Computed values

1. Ca3Ru4Ga4 (space group I-43m), neutral Ca-on-Ru antisite, 33-atom cell: DFT-r2SCAN average outward displacement of the defect's nearest neighbors 0.198 Å, max. displacement of host atoms 0.425 Å
2. BeHfSi (space group P63/mmc), Ga at the Si position (GaSi), sublattice concentration 1/24: DFT-r2SCAN cell parameter a 3.700 Å, cell parameter along the c axis 7.111 Å, average of the 3 shortest interatomic distances from the doping site 2.158 Å, volume change per atom 0.257 %
3. YMnVSi2(100) surface (space group I-4m2), film thickness 3.8 Å: DFT-PBEsol (remark: doubtful) surface energy per unit area 2.10 J/m^2
4. Rb2PdBr4Cl2(101) surface (space group I4/mmm), film thickness 11.8 Å: r2SCAN+rVV10 surface energy per unit area 0.18 J/m^2
5. Y3ScIn2N6 (space group Pmmm): DFT-HSE06 (remark: doubtful: it includes the strain energy of another functional's geometry) E_f -1.19 eV per atom
6. Pd6MnNiS8 (space group P2/m): PBEsol+DMFT calculated energy band gap 0.00 eV
7. paramelaconite (Cu4O3): DFT-PBEsol N(E) within ~0.4 eV of EF 0.444 states/eV per atom, near-EF spin polarization 3.57 %, highest spin magnetic moment among all atomic sites 0.260 Bohr magnetons; vs lab value: ordered moment 0.46 μB (single crystal, for Cu, single-crystal neutron diffraction)
8. MgZn2Al2(100) surface (space group I4/mmm), film thickness 9.7 Å: HSEsol E_vac − EF 4.25 eV
9. V2Pt3 (space group I4/mmm), Ni at the Pt position (Ni_Pt) (next to 8 Pt and 4 V), sublattice concentration 1/15: DFT-r2SCAN N(E) within ~0.4 eV of EF 0.765 states/eV per atom
10. MoCu3Se4 (space group P-43m), Cl at the Se position (ClSe), sublattice concentration 1/16: DFT-r2SCAN N(E) within ~0.4 eV of EF 0.664 states/eV per atom
11. Y3CTe(110) surface (space group Cmcm), film thickness 14.6 Å: SOGGA E_vac − EF 2.93 eV
12. Mg3MnO4(100) surface (space group I4/mmm), film thickness 8.5 Å: DFT-PBEsol (remark: not the ground state; doubtful) E_vac − EF 2.19 eV
13. Au3Zn2Cu6 (space group C2/m): BLYP (remark: doubtful: it includes the strain energy of another functional's geometry) E_f -0.03 eV per atom
14. HgTeSe2 (space group C2/m), sheet, 3 layers: HSE06+D3 CBM depth below vacuum 4.16 eV
15. monoclinic La2SiO5, Nb at the Si position (NbSi), sublattice concentration 1/4: vdW-DF total magnetic moment per cell 1 Bohr magnetons, highest spin magnetic moment among all atomic sites 0.620 Bohr magnetons
16. CaMgF4 (space group C2/c): DFT-HSE06 cell parameter a 6.950 Å, length of lattice vector b 10.93 Å, cell parameter along the c axis 5.095 Å, ρ 3.125 g/cc, average nearest-neighbour interatomic distance 2.014 Å, lattice angle β of the conventional cell 129.6 deg
17. Fe7Co5PdNi (space group P4mm), Ru at the Co position (RuCo) (site 3 of 5), Ru doping level: 10%: DFT-PBEsol N(E) within ~0.4 eV of EF 1.001 states/eV per atom, near-EF spin polarization -56.47 %, total magnetic moment per cell 57.47 Bohr magnetons, highest spin magnetic moment among all atomic sites 2.893 Bohr magnetons
18. In3Al5N7P (space group P3m1), neutral Al-site vacancy (VAl) (site 5 of 5), relative to the pure elements, supercell of 48 atoms: mBEEF (remark: doubtful: it includes the strain energy of another functional's geometry) formation energy 0.67 eV
19. CaLaN4 (space group C2), neutral La-on-Ca antisite, 24-atom cell, from the pure elements: DFT (LDA) (remark: doubtful: it includes the strain energy of another functional's geometry) formation energy -1.15 eV
20. La2Si2O7 (space group P1), S substituting for O (site 1 of 14), 1 in 28: DFT-HSE06 cell parameter a 6.742 Å, length of lattice vector b 7.082 Å, cell parameter along the c axis 7.103 Å, mean dopant–nearest-neighbour distance 2.062 Å, volume change per atom 2.450 %
21. montroydite (HgO) (space group Pnma), Sn at the Hg position (SnHg), sublattice concentration 1/16: vdW-DF-cx calculated widest band gap in the vicinity of the Fermi level 0.905 eV, calculated energy separation between the highest filled and lowest empty states 0.905 eV; vs lab value: undoped HgO (Pnma): band gap 1.9 eV (powder)
22. ZrSnS2Se2 (space group Pmn21), sheet, thickness 1 layer: rVV10 average nearest-neighbour interatomic distance 2.578 Å, thickness excluding van der Waals radii 3.180 Å, cell parameter a 3.768 Å, length of lattice vector b 6.752 Å
23. Y2PdGa2 (space group C2/m), Zn at the Ga position (ZnGa) (4-fold site), Zn doping level: 12.5%: DFT-PBEsol N(E) within ~0.4 eV of EF 0.755 states/eV per atom
24. CaGe2P2 (space group R-3m), Sb at the Ge position (SbGe), sublattice concentration 1/14: DFT-r2SCAN N(E) within ~0.4 eV of EF 0.184 states/eV per atom